compound  symmetry  case  experiment  method  remark  result
scheelite-type barium molybdate  -  on the r2SCAN structure  optical gap 4.3 eV (scheelite, powder, solid-state synthesis at 900 C, crystallite size 154 nm, UV-Vis absorption)  G0W0 and the Bethe-Salpeter equation, for the lowest exciton, which may be dark or indirect  -  theoretical optical gap 4.53 eV
rock salt manganese(II) oxide  Fm-3m, cubic  -  highest zone-centre phonon 293.6 cm⁻¹ (rhombohedrally distorted rock salt, type-II antiferromagnetic, single crystal, 4.3 K, inelastic neutron scattering)  PBE0  without LO-TO splitting  top zone-centre optical mode 247 cm^-1
grossular (Ca₃Al₂Si₃O₁₂)  -  -  formation enthalpy -6646.2 kJ/mol (grossular, 298 K)  SCAN  -  formation energy per atom -3.35 eV/atom
diyttrium carbide electride  -  -  -  B3LYP  -  formation energy per atom -0.45 eV/atom
rock salt lithium chloride  Fm-3m, cubic  on the r2SCAN structure  band gap 9.4 eV (NaCl structure)  r²SCANh  -  theoretical minimum direct band gap 7.99 eV
In₄(P₂S₆)₃  P2₁/c, monoclinic  -  -  BLYP  it relaxed far from the starting structure  formation energy per atom -0.33 eV/atom
MnGeP2  I-42d  -  -  SCAN  -  formation energy per atom -0.23 eV/atom
beta-tungsten oxide (W₁₀O₂₉)  -  -  a = 12.08, b = 3.782, c = 23.62 Å (polycrystal, powder X-ray diffraction, on the paper's own axes)  GGA-PBE  -  cell parameter a 12.172 Å; b 3.807 Å; lattice parameter c 23.892 Å; β angle 94.35 degrees
tetragonal bismuth oxyiodide  -  -  volume 24.34 Å³/atom (295 K, diffraction)  r²SCAN0  -  atomic volume 25.3 Å³/atom
defect chalcopyrite mercury indium selenide  -  -  a = 5.764, c = 11.8 Å  BLYP  -  cell parameter a 6.198 Å; lattice parameter c 12.109 Å
Ba2GdNbO6  I4/m  -  -  GGA-PBE  -  net magnetic moment μ 0.70 Bohr magnetons per atom
defect stannite HgIn₂Te₄  -  -  -  RPBE  of the electrons alone, at long wavelengths  real part of the refractive index 3.24; refractive index anisotropy (Δn) 0.0508